Calculated properties

When alpha-quartz SiO2 is calculated with r2SCAN meta-GGA, the lattice constant a is 4.921 Å, the lattice constant c is 5.416 Å, the density is 2.635 g/cm³, the mean distance to the nearest neighbour is 1.612 Å, the shortest distance from O to its first shell of neighbours is 1.612 Å and the longest distance from O to its first shell of neighbours is 1.616 Å. In experiments on SiO2 (P3221), a = 4.9, c = 5.4 Å (quartz, single crystal) and the density is 2.655 g/cm³ (α-quartz). We ran r2SCAN meta-GGA on fluorite-type SrCl2 [Fm-3m] (+2.4% biaxial strain in the (111) plane) and found that its lattice constant a is 7.043 Å, its density is 3.019 g/cm³, its mean distance to the nearest neighbour is 2.982 Å, its shortest distance from Cl to its first shell of neighbours is 2.982 Å, its longest distance from Cl to its first shell of neighbours is 3.072 Å and its strain normal to the (111) plane is -2.756 %. Experimentally, unstrained SrCl2 (Fm-3m) has a density of 3.05 g/cm³ (288 to 298 K). Experimentally, unstrained SrCl2 (cF12, Fm-3m) has a = 6.97 Å. When Rh3P3I5Cl [P31m] is calculated with r2SCAN+D3(BJ), the lattice constant a is 6.389 Å, the lattice constant c is 8.432 Å, the density is 5.970 g/cm³, the mean distance to the nearest neighbour is 2.450 Å and the mean distance from Rh to its 6 nearest neighbours is 2.532 Å. When Ga2AlN3 [I-4m2] (uniaxially strained by -0.8% along [110]) is calculated with r2SCAN meta-GGA, the lattice constant a is 3.147 Å, the lattice constant c is 13.39 Å, the density is 5.218 g/cm³, the mean distance to the nearest neighbour is 1.919 Å, the shortest distance from N to its first shell of neighbours is 1.893 Å and the longest distance from N to its first shell of neighbours is 1.951 Å. When HfNbSi2C4 [P3m1] is calculated with r2SCAN meta-GGA, the lattice constant a is 3.272 Å, the lattice constant c is 10.94 Å, the density is 6.149 g/cm³, the mean distance to the nearest neighbour is 1.969 Å, the shortest distance from C to its first shell of neighbours is 1.876 Å and the longest distance from C to its first shell of neighbours is 2.089 Å. We ran r2SCAN meta-GGA on HfSbBi [P4/nmm] and found that its lattice constant a is 4.226 Å, its lattice constant c is 8.735 Å, its density is 10.84 g/cm³, its mean distance to the nearest neighbour is 2.976 Å and its mean distance from Sb to its 5 nearest neighbours is 3.087 Å. When ScMoN3 [Ama2] (+4.5% biaxial strain in the (100) plane) is calculated with HSE06 hybrid DFT, the lattice constant a is 3.453 Å, the lattice constant b is 14.93 Å, the lattice constant c is 5.299 Å, the density is 4.448 g/cm³, the mean distance to the nearest neighbour is 1.896 Å and the shortest distance from N to its first shell of neighbours is 1.771 Å. When PtSnSe [Pca21] is calculated with r2SCAN meta-GGA, the lattice constant a is 6.320 Å, the lattice constant b is 6.336 Å, the lattice constant c is 6.295 Å, the density is 10.35 g/cm³ and the mean distance to the nearest neighbour is 2.618 Å. We ran r2SCAN meta-GGA on ordered In0.5Ga0.5P0.25As0.75 [P3m1] (uniaxially strained by +3.6% along [0001]) and found that its lattice constant a is 4.085 Å, its lattice constant c is 14.11 Å, its density is 5.086 g/cm³, its mean distance to the nearest neighbour is 2.522 Å, its shortest distance from Ga to its first shell of neighbours is 2.478 Å and its longest distance from Ga to its first shell of neighbours is 2.508 Å. When SrMgCu2Si2 [P-3m1] is calculated with r2SCAN meta-GGA, the lattice constant a is 4.163 Å, the lattice constant c is 7.292 Å, the density is 4.479 g/cm³ and the mean distance to the nearest neighbour is 2.600 Å. When TlF [P4/nmm] (under an applied pressure of 0.5 GPa) is calculated with r2SCAN+rVV10, the lattice constant a is 3.625 Å, the lattice constant c is 6.072 Å, the density is 9.295 g/cm³, the mean distance to the nearest neighbour is 2.419 Å, the shortest distance from F to its first shell of neighbours is 2.419 Å and the longest distance from F to its first shell of neighbours is 2.680 Å. Measurements on TlF (P4/nmm) at ambient pressure find a = 3.783, c = 6.123 Å (diffraction). Measurements on TlF (Pbcm) at ambient pressure find a density of 8.23 g/cm³ (277 K). We ran r2SCAN meta-GGA on AgAlS2 [R-3m] ((0001)-plane biaxial strain: +1%) and found that its lattice constant a is 3.561 Å, its lattice constant c is 21.77 Å, its density is 4.147 g/cm³, its mean distance to the nearest neighbour is 2.371 Å, its shortest distance from Al to its first shell of neighbours is 2.418 Å and its longest distance from Al to its first shell of neighbours is 2.418 Å. Measurements on unstrained AgAlS2 (chalcopyrite, I-42d) find a density of 3.94 g/cm³.